Q: What does linear response in PBEsol give for Ra$_3$Mg$_2$Hg (space group P$\bar{3}$m1)?
A: The electron-phonon coupling λ is 0.36.

Task: estimate the DFT-PBEsol result for Ba$_3$Ca$_2$Au$_2$Te$_2$ (space group R$\bar{3}$m).
Answer: formation energy -1.07 eV per atom

Task: estimate the DFT-PBEsol result for YRuAsO (space group P4/nmm).
Answer: phonon-limited resistivity at 300 K along the best direction 18.91 μΩ cm, ratio of the highest to the lowest resistivity by direction 56.88, phonon-limited resistivity at 77 K by Ziman's formula 4.64 μΩ cm, rise of the phonon-limited resistivity with temperature at 300 K 0.36 % per K, Drude lifetime of the electrons at 300 K 22.3 fs and plasma energy in PBEsol 2.79 eV

Q: What does hybrid DFT (HSE06) give for Hg2GeSe4 (space group I-4)?
A: The calculated band gap is 1.24 eV.
Experiment gives Hg2GeSe4 (I-4) a band gap of 1.17 eV (powder, UV-vis diffuse reflectance).

Task: estimate the hybrid DFT (HSE06) result for LaIr$_4$Sn$_3$As$_9$ (space group R3).
Answer: calculated least direct gap 0.64 eV and calculated band gap with spin-orbit coupling 0.47 eV

Q: What does DFT (r2SCAN) give for LiCdInO$_3$ (space group C2/c)?
A: The formation energy is -1.69 eV per atom.

Q: What does DFT (r2SCAN) give for Tl$_3$PbSe$_4$ (space group Pm$\bar{3}$m)?
A: The volume is 27.9 Å³ per atom.

Q: What does r²SCAN+rVV10 give for NaLiS (space group P4/nmm)?
A: The net magnetic moment is 0.00 μB per atom.

Task: estimate the DFT (r2SCAN) result for InSnSeCl (space group Cmcm).
Answer: mean electron effective mass 0.36 electron masses

Q: What does DFT (r2SCAN) give for MgCuGe (space group P4/nmm)?
A: The logarithmic mean energy of the phonons that couple in r2SCAN is 16.7 meV and the product of λ and the phonons' mean square energy in r2SCAN is 112 meV².

Task: estimate the DFT (r2SCAN) result for Na$_2$ZnSnO$_4$ (space group P2/m) (remark: without LO-TO splitting).
Answer: highest zone-center phonon frequency 576 cm⁻¹

Q: What does DFT (r2SCAN) give for NaIn(OH)$_4$ (space group P1)?
A: The net magnetic moment is 0.00 μB per atom.

Q: What does DD-r²SCANH give for monoclinic NiP$_2$?
A: The excess of the least direct gap over the band gap by DD-r2SCANH is 0.05 eV.

Q: What does r²SCAN, of the electrons alone, at long wavelengths give for tetragonal GeO$_2$?
A: The refractive index is 2.012 and the birefringence is 0.081.
When it is measured, the refractive index is 2.016 (crystalline, 6-coordinated Ge, at 589 nm, mean over crystal directions if anisotropic). When GeO2 (hexagonal, P3121) is measured, the size of the birefringence is 0.04.

Q: What does r²SCAN, of the electrons alone, at long wavelengths give for NaGaO$_2$ (space group I$\bar{4}$2d)?
A: The refractive index is 1.717 and the birefringence is 0.020.

Q: What does r²SCAN+rVV10 give for TlGeClF2 (space group P21/m)?
A: The net magnetic moment is 0.00 μB per atom.

Task: estimate the DFT (r2SCAN) result for LiNdTi2O6 (space group Pbcm) (remark: without LO-TO splitting).
Answer: highest zone-center phonon frequency 880 cm⁻¹

Q: What does r²SCAN+rVV10 give for ZnC2 (space group P-6m2)?
A: The density is 4.51 g/cm³, the energy above competing phases is 40 meV/atom, the cohesive energy is 5.66 eV/atom and the states at Fermi level is 0.09 per eV per atom.

Task: estimate the DFT (r2SCAN) result for LuOI (space group P4/nmm).
Answer: volume 23.8 Å³ per atom
When LuOI (P4/nmm) is measured, the volume is 22.80 Å³/atom (293 K, diffraction).

Q: What does DFT (r2SCAN) give for ZnIn$_2$SnN$_4$ (space group Pc)?
A: The net magnetic moment is 0.00 μB per atom.

Task: estimate the DFT (r2SCAN) result for BaPbF6 (space group C2/m).
Answer: change of the mean refractive index with pressure 17.17 10⁻³ per GPa, largest stress-optic coefficient 22.75 per TPa, largest acousto-optic figure of merit for longitudinal sound 25.68 10⁻¹⁵ s³/kg and largest Brillouin figure n⁷p²/ρv 189.2 10⁻⁹ m² s/kg

Q: What does r²SCAN+rVV10 give for In2Sn17 (space group P1)?
A: The formation energy is 0.08 eV per atom.

Q: What does hybrid DFT (HSE06) give for MnS (space group P63mc)?
A: The calculated band gap is 4.02 eV.

Q: What does r²SCAN+rVV10 give for SrSiH6 (space group R-3)?
A: The formation energy is -0.30 eV per atom.

Task: estimate the r²SCAN, of the electrons alone, at long wavelengths result for marcasite-type OsP$_2$.
Answer: refractive index 4.020 and birefringence 0.463

Task: estimate the a calculation of effective masses (r²SCAN on HSE06's structure, without spin-orbit coupling) result for Ra$_2$LaTaO$_6$ (space group R$\bar{3}$).
Answer: hole mass in the lightest direction 3.01 mₑ, hole mass in the heaviest direction 3.50 mₑ, holes' distance to the next band at their edge 0.24 eV, electrons' least distance to the next band, among the states near their edge 0.42 eV and holes' least distance to the next band, among the states near their edge 0.00 eV

Task: estimate the PBEsol against the same mixture result for HfZr$_3$ (space group Pm$\bar{3}$m) (compare: mixture).
Answer: energy in PBEsol above the mixture of its competing phases 70 meV per atom

Q: What does r²SCAN, of the electrons alone, at long wavelengths give for HfNF (space group Pmmn)?
A: The birefringence is 0.777 and the refractive index is 2.242.

Q: What does HSE06 with spin-orbit coupling give for TlPbBO$_3$ (space group P3)?
A: The overall share of the valence edge's spins on one axis in HSE06 is 50 % and the valley splitting of the valence edge in HSE06 is 0.000 meV.

Task: estimate the r²SCAN+rVV10 result for LiBaHfO$_2$N (space group Cmcm).
Answer: volume 13.4 Å³ per atom

Q: What does HSE06+MBD-FI (on r²SCAN+rVV10's structures) give for Ge$_2$SiH (space group P1) (scheme: MBD-FI, parts: layers)?
A: The exfoliation energy in HSE06+MBD-FI is 14.6 meV/Å².

Q: What does rev-vdW-DF2 give for (SCl2)2(I2) (space group C2/m)?
A: The net magnetic moment is 0.00 μB per atom.